{"formula": "Si4SnGe3", "sg": "P-43m", "xc": "PET-OMAD-S (machine-learned potential)", "mean atomic volume [Å³ per atom]": 22.6}
{"formula": "W2MoSi6", "sg": "C2/m", "xc": "CHGNet 0.3.0 (machine-learned potential)", "mean atomic volume [Å³ per atom]": 13.6}
{"formula": "Zr2MoW3N6", "sg": "Cm", "xc": "DFT-r2SCAN", "mean atomic volume [Å³ per atom]": 10.8}
{"formula": "Sr", "sg": "Fm-3m", "xc": "DFT-PBE", "mean atomic volume [Å³ per atom]": 54.7, "measured": "volume = 56.32 Å³/atom (diffraction)"}
{"formula": "Hg7SeSTe5", "sg": "Cm", "xc": "DFT (LDA)", "mean atomic volume [Å³ per atom]": 31.4}
{"formula": "Hf2N2O", "sg": "Cm", "xc": "MACE-MPA-0+D3(BJ) (machine-learned potential)", "mean atomic volume [Å³ per atom]": 11.7}
{"formula": "In2AlGa2As4Sb", "sg": "Cm", "xc": "DFT-PBEsol", "mean atomic volume [Å³ per atom]": 26.0}
{"formula": "perovskite cadmium metastannate", "xc": "SevenNet-0 (machine-learned potential)", "mean atomic volume [Å³ per atom]": 12.7}
{"formula": "β-gallium oxide", "xc": "DFT-PBE", "mean atomic volume [Å³ per atom]": 11.0, "measured": "volume = 10.44 Å³/atom (273 K, diffraction)"}
{"formula": "Al3InGa2N6", "sg": "P1", "xc": "MACE-MPA-0 (machine-learned potential)", "mean atomic volume [Å³ per atom]": 11.8}
{"formula": "β-NaFeO2-type magnesium silicon nitride", "xc": "PET-OMAD-S (machine-learned potential)", "mean atomic volume [Å³ per atom]": 10.7}
{"formula": "LuNi4As2", "sg": "P42/mnm", "xc": "SevenNet-0 (machine-learned potential)", "mean atomic volume [Å³ per atom]": 13.9}